## rhombohedral La2Rh3Ga (space group R-3m, no. 166)
r2SCAN+rVV10 results
volume: 18.8 Å³/atom

## orthorhombic HoSbTe (space group Cmcm, no. 63)
DFT-PBE results
volume: 33.7 Å³/atom

## tetragonal CeGd2O4Cl (space group I-4m2, no. 119)
DFT-r2SCAN results
volume: 18.9 Å³/atom

## rhombohedral ordered Hf0.5Ti0.5N (space group R-3m, no. 166)
DFT-r2SCAN results
volume: 10.6 Å³/atom

## tetragonal CaNiN (space group P42/mmc, no. 131)
DFT-r2SCAN results
volume: 14.6 Å³/atom
measured: volume = 14.98 Å³/atom (diffraction)

## hexagonal Sc2(HPO3)3 (space group P63/m, no. 176)
DFT-r2SCAN results
volume: 13.8 Å³/atom
measured: volume = 13.52 Å³/atom (293 K, diffraction)

## CaCu5-type EuCu5
DFT-r2SCAN results
volume: 15.2 Å³/atom

## trigonal Pd2Ag7 (space group P-31m, no. 162)
r2SCAN+rVV10 results
volume: 16.3 Å³/atom

## hexagonal Y3Si5
DFT-r2SCAN results
volume: 19.9 Å³/atom

## cubic La3Al (space group Pm-3m, no. 221)
r2SCAN+rVV10 results
volume: 30.4 Å³/atom

## rhombohedral Ti2CCl2 (space group R-3m, no. 166)
r2SCAN+rVV10 results
volume: 15.4 Å³/atom

## A15 Nb3Ir
DFT-r2SCAN results
volume: 17.1 Å³/atom
measured: volume = 16.92 Å³/atom (diffraction)

## Rb4MgCdO4 (space group I222)
DFT-r2SCAN results
volume: 20.1 Å³/atom

## hexagonal BaAgBi (space group P63/mmc, no. 194)
r2SCAN+rVV10 results
volume: 32.7 Å³/atom
measured: volume = 32.39 Å³/atom (diffraction)

## monoclinic Y2CuO2Br3 (space group P21/m, no. 11)
r2SCAN+rVV10 results
volume: 21.6 Å³/atom

## α-Li5AlO4
DFT-r2SCAN results
volume: 9.2 Å³/atom
measured: Li5AlO4 (Pmmn): volume = 9.36 Å³/atom (diffraction)

## monoclinic Sr3Sn4Se7 (space group Cm, no. 8)
r2SCAN+rVV10 results
volume: 29.0 Å³/atom

## antifluorite Ir2P
DFT-r2SCAN results
volume: 14.2 Å³/atom
measured: volume = 14.19 Å³/atom (diffraction)

## monoclinic SbPO4 (space group P21/m, no. 11)
BEEF-vdW results
volume: 15.0 Å³/atom

## TlSe-type TlInSe2
r2SCAN+rVV10 results
volume: 27.9 Å³/atom
measured: volume = 27.90 Å³/atom (diffraction)

## tetragonal La3Si6N11 (space group P4bm, no. 100)
DFT-r2SCAN results
volume: 12.6 Å³/atom
measured: volume = 12.59 Å³/atom (293 K, diffraction)

## Lu2Sn2O7 (space group Fd-3m)
DFT-r2SCAN results
volume: 12.4 Å³/atom

## orthorhombic Tb2Ni2Cd3 (space group Cmmm, no. 65)
DFT-r2SCAN results
volume: 20.6 Å³/atom

## Ra2RuH6 (space group P-3m1)
r2SCAN+rVV10 results
volume: 14.2 Å³/atom

## ScAl3O6 (space group R-3)
DFT-r2SCAN results
volume: 9.3 Å³/atom

## Eu2Cu3P4 (space group P-4m2)
DFT-r2SCAN results
volume: 17.1 Å³/atom

## Mg2CoNi2Si (space group C2/m)
DFT-r2SCAN results
volume: 13.0 Å³/atom

## hexagonal Eu2Ir2I (space group P-6m2, no. 187)
DFT-r2SCAN results
volume: 28.2 Å³/atom

## vacancy-ordered double perovskite Rb2TiI6
r2SCAN+rVV10 results
volume: 39.9 Å³/atom

## trigonal LaNiSbO6 (space group P312, no. 149)
r2SCAN+rVV10 results
volume: 12.8 Å³/atom

## orthorhombic RhPdAs (space group Pnma, no. 62), spin-restricted
r2SCAN+rVV10 results
volume: 14.9 Å³/atom

## trigonal LiAl3Ti2O9 (space group P-3, no. 147)
DFT-r2SCAN results
volume: 9.3 Å³/atom